DFT results

orthorhombic InOBr (Pmmn); PBE+D3(BJ); unit-cell edge length a: 3.661 Å; b: 4.097 Å; lattice parameter c: 8.684 Å; mass density: 5.372 g/cm^3; average nearest-neighbor distance: 2.333 Å; shortest In–neighbor distance in the first coordination shell: 2.158 Å; vs experimental value: a = 3.611 Å (quoted from ICSD 24059, on the paper's own axes)
monoclinic ZrPtS4 (C2/m); rVV10; unit-cell edge length a: 12.82 Å; b: 3.654 Å; lattice parameter c: 6.033 Å; mass density: 5.356 g/cm^3; average nearest-neighbor distance: 2.487 Å; interaxial angle β in the conventional cell: 114.6 deg